Computed values

compound	space group	case	functional	remark	result	expt.
3R-GaSe	-	substitutional Mo impurity at the Se site (Mo_Se) (site 2 of 2), 1 in 14	HSE06+SOC	-	net spin magnetisation per cell 1.999 Bohr magnetons; maximum local spin moment 1.862 Bohr magnetons; largest single-atom μ_orb (magnitude) 0.724 Bohr magnetons	-
GaNi2Sc4Ge4	No. 12	-	SevenNet-0 (machine-learned potential)	-	lowest q = 0 optical phonon frequency ν_opt (minus sign if imaginary) 51.80 cm-1	-
ordered MoSSe0.5Te0.5	No. 6	nanosheet, 3 layers	rVV10	-	cleavage energy 0.51 J/m²	-
Al4AuPdY2	No. 38	(010) face, 6.5 Å film	WC	-	calculated band gap 0.00 eV	-
LN-type SnZnO3	-	substitutional vanadium impurity at the Sn site, 1 in 8	DFT-HSE06	-	calculated HOMO-LUMO energy gap ΔEHL 2.694 eV; net spin magnetisation per cell 1 Bohr magnetons; maximum local spin moment 0.991 Bohr magnetons	-
FeNaCs2Br6	No. 139	-	DFT-HSE06	not the ground state	calculated maximum gap around the Fermi energy 2.176 eV; calculated HOMO-LUMO energy gap ΔEHL 2.176 eV; maximum local spin moment 4.036 Bohr magnetons	-
MgCd2STe2	Cm	(010) surface, 4.4 Å film	HISS+SOC	-	calculated band gap 3.48 eV	-
Ti2Zr3Mg	No. 123	substitutional Mn impurity at the Mg site (Mn_Mg), 1 in 4	DFT-PBEsol	-	DOS near EF (about ±0.4 eV) 1.221 states/eV per atom; DOS spin polarization near EF -4.65 %; net spin magnetisation per cell 3.558 Bohr magnetons; maximum local spin moment 3.751 Bohr magnetons	-
CuPt2Y3Mg3	No. 157	neutral Y vacancy (V_Y), 27-atom cell, from the pure elements	DFT-r2SCAN	-	formation energy 2.90 eV	-
Pt3VS8	No. 164	substitutional Nb impurity at the Pt site (Nb_Pt) (site 1 of 2), 1 in 9	PBEsol+DMFT	-	highest long-lived on-site d-electron moment in the paramagnetic (PM) phase 1.002 Bohr magnetons; max. instantaneous d moment 1.966 Bohr magnetons	-
Zn3PtCa	No. 63	-	PET-OMAD-S (machine-learned potential)	without LO-TO splitting	highest Γ-point phonon frequency 226 cm-1	-
CsCuCoS2	I-4m2	(100) surface, 3.8 Å film	DFT-PBEsol	-	DOS near EF (about ±0.2 eV) 0.600 states/eV per atom; maximum local spin moment 0.850 Bohr magnetons	-
PtPdTc2O8	No. 2	-	AM05	-	calculated band gap 0.00 eV	-
ZrGeO4	I41/a	(101) surface, 8.8 Å film	TASK	-	ionisation energy 6.20 eV	-
Al2Ru	No. 139	-	DFT-HSE06	-	calculated maximum gap around the Fermi energy 0.479 eV; calculated HOMO-LUMO energy gap ΔEHL 0.479 eV	Al2Ru (Fddd): band gap 0.3 eV (polycrystal, 95% dense, Arrhenius fit of resistivity above 500 K)
Sc6Te2Se	No. 12	-	SG4	-	DOS near EF (about ±0.4 eV) 0.892 states/eV per atom	-
Al4Ni3Pt	No. 139	(100) face, 8.2 Å film	DFT-r2SCAN	-	surface energy σ 1.58 J/m²	-
PdIrCs2O6	No. 164	neutral interstitial H (H_i), 30-atom cell	DFT-HSE06	not the ground state; doubtful	calculated maximum gap around the Fermi energy 1.201 eV	-
Y2C3N6	No. 167	substitutional Ti impurity at the Y site (Ti_Y), 1 in 8	DFT-r2SCAN	-	lattice parameter along the a axis 6.353 Å; c lattice constant 29.62 Å; mean dopant-site bond length (CN = 6) 2.171 Å; ΔV/V (per-atom volumes) -3.429 %	-
Ba3ZrFe2O9	P-3m1	-	DFT-PBEsol	doubtful: the moment doesn't fit the electron count, so bands are partly filled on this k-mesh	maximum local spin moment 2.862 Bohr magnetons	-
SnCaS2	No. 129	-	DFT-HSE06	-	lattice parameter along the a axis 4.075 Å; c lattice constant 11.62 Å	-
Pd3In	P63/mmc	(0001) surface, 11.3 Å film	r²SCAN+rVV10	-	work function Φ 4.86 eV	-
Cu3Ba4O6Se	No. 229	neutral O interstitial (O_i), 28-atom cell	DFT-PBEsol	-	DOS near EF (about ±0.4 eV) 0.160 states/eV per atom	-
SnIn2Ag2	No. 127	-	PBEsol+D3(BJ)	doubtful	DOS near EF (about ±0.2 eV) 0.466 states/eV per atom	-
HfGe3O8	No. 10	-	DFT-HSE06	-	calculated maximum gap around the Fermi energy 3.476 eV; calculated HOMO-LUMO energy gap ΔEHL 3.476 eV	-
Ta4HfC5	No. 87	(100) face, 10.6 Å film	DFT-PBEsol	-	work function Φ 3.88 eV	-
In5Lu3	No. 65	-	PET-OMAD-S (machine-learned potential)	-	formation enthalpy -0.44 eV atom⁻¹	-
AuRbSeS2	No. 15	(010) face, 12.4 Å film	DFT (LDA)	doubtful: it includes the strain energy of another functional's geometry	surface energy σ 0.26 J/m²	-
W4VO12	No. 139	-	DFT-PBEsol	-	DOS near EF (about ±0.4 eV) 0.309 states/eV per atom; DOS spin polarization near EF 26.21 %; maximum local spin moment 1.995 Bohr magnetons	-
Y2LuScO6	P21/c	(001) surface, 8.6 Å film	HSE03	-	calculated minimum direct band gap 4.062 eV	-
Ag3RuSc4	No. 123	neutral Sc vacancy (V_Sc) (13-fold site), 32-atom cell, from the pure elements	SevenNet-0 (machine-learned potential)	-	formation energy 2.24 eV	-
HfZr2TaSe8	P2/m	neutral Zr vacancy (site 2 of 2), 24-atom cell	DFT-HSE06	doubtful: the cell, or its vacuum, may be too small for this result	DOS near EF (about ±0.4 eV) 0.270 states/eV per atom	-